Simulation summary

Experimentally, BaSn2S5 (Pccn) has a volume of 25.21 Å³/atom (293 K, diffraction). Within GGA-PBEsol, BaSn2S5 [Pccn] is found to have a mean atomic volume of 24.8 Å^3/atom. Experimentally, KV2O13I3 (Ima2) has a volume of 15.30 Å³/atom (293 K, diffraction). KV2O13I3 [Ima2] was studied in LAK, where its mean atomic volume equals 15.6 Å^3/atom. As measured, MnKF3 (Pm-3m) has a volume of 14.65 Å³/atom (293 K, diffraction). cubic MnKF3 was studied in r²SCAN+U, where its mean atomic volume equals 14.8 Å^3/atom. As measured, Cs2ZnSn3Se8 (P212121) has a volume of 32.44 Å³/atom (293 K, diffraction). Within vdW-DF-cx, Cs2ZnSn3Se8 (cesium zinc tin selenide) [P2_12_12_1] is found to have a mean atomic volume of 31.7 Å^3/atom.